Calculated properties

Within LDA (VWN), a two-dimensional structure of GeSc₂Se₂Te₂ is found to have a calculated band gap of 0.39 eV.
Within vdW-DF-C09, zinc-blende CdSe [F-43m] (+3% uniaxial strain along [001], other dimensions held) is found to have an energy relative to the unstrained cell of 5.004 meV/atom and a uniaxial stress, positive in tension of 1.839 GPa.
Fe₂PtNi [Pmmm, #47] (-0.8% biaxial strain in the (010) plane) was studied in LAK, where its net moment equals 1.75 μB per atom.
TaMo2N3 [P-3m1] was studied in PBEsol, where its volume equals 10.1 Å³ per atom.
Within MACE-MPA-0 (machine-learned potential), ZrHfO4 [I-4m2] is found to have a shear modulus (Hill average) of 37.96 GPa, a Young's modulus (Hill average) of 105.5 GPa, an elastic constant C11 of 279.0 GPa, an elastic constant C12 of 104.0 GPa, an elastic constant C13 of 119.7 GPa and an elastic constant C33 of 203.7 GPa.
ordered Cd₀.₅Hg₀.₅S [P3m1, #156] was studied in GW (G0W0@PBE), where its calculated smallest direct gap equals 0.721 eV.
Within MACE-MPA-0 (machine-learned potential), SnZnTe₂ [R3̄m, #166] is found to have a lowest optical phonon at the zone centre (negative if imaginary) of 25.71 cm⁻¹.
Within SCAN, LaNi2P2 [I4/mmm] (remark: doubtful: it relaxed to a cell whose proportions differ from the given one's by over 8%) is found to have a density of states within about 0.2 eV of the Fermi level of 0.578 states/eV per atom.
NaAuC2N2 [R-3] was studied in PBEsol, where its volume equals 17.0 Å³ per atom.
ordered Ga₀.₆Al₀.₄N [I4̄m2, #119] (-1% uniaxial strain along [100]) was studied in PBE+D3(BJ), where its calculated band gap equals 2.27 eV. Measurements on Ga0.6Al0.4N (alloy, wurtzite, P63mc) find a band gap of 4.22 eV (film, 295 K, optical transmission).
Within rigid-ion Morse (force field), ZnCr₂O₄ [I4₁/amd, #141] (+2.25% biaxial strain in the (001) plane) is found to have a volume of 10.6 Å³ per atom. When unstrained ZnCr2O4 (Fd-3m) is measured, the volume is 10.32 Å³/atom (298 K, diffraction).
Within MACE-MPA-0 (machine-learned potential), InCuO [Aem2, #39] is found to have a volume of 17.4 Å³ per atom.